{"formula": "orthorhombic tridymite (SiO2)", "sg": "C2221", "measured": "volume 15.08 Å³/atom (diffraction)", "xc": "DFT (PBEsol)", "atomic volume [A^3/atom]": 15.4}
{"formula": "In4Ga6ScAlN12", "sg": "Cm", "xc": "DFT (PBE)", "electron effective mass m* [m_e]": 0.11}